DFT results

Task: estimate the r2SCAN result for MnCo5Ga6 in Immm.
Answer: rigidity modulus 69 GPa and modulus of elasticity in tension 182 GPa

Q: What does r2SCAN give for CsCl-type LiAg?
A: The rigidity modulus is 13 GPa and the modulus of elasticity in tension is 37 GPa.

Task: estimate the r2SCAN result for Ru2B3 in P63/mmc.
Answer: rigidity modulus 190 GPa and modulus of elasticity in tension 475 GPa

Q: What does r2SCAN+rVV10 give for Zr2InN in P63/mmc?
A: The rigidity modulus is 89 GPa and the modulus of elasticity in tension is 222 GPa.

Task: estimate the r2SCAN result for Sr₃PtP₄ in Immm.
Answer: rigidity modulus 29 GPa and modulus of elasticity in tension 75 GPa

Q: What does r2SCAN give for Y2ZnTe in Cmcm?
A: The rigidity modulus is 33 GPa and the modulus of elasticity in tension is 83 GPa.

Task: estimate the r2SCAN result for Ta₁₃Sn₃ in Amm2.
Answer: rigidity modulus 64 GPa and modulus of elasticity in tension 173 GPa

Q: What does r2SCAN+rVV10 give for alpha-ZnP2 in P43212?
A: The rigidity modulus is 47 GPa and the modulus of elasticity in tension is 118 GPa.
In experiments on it, the shear modulus is 39.3 GPa (single crystal, ultrasonic velocities).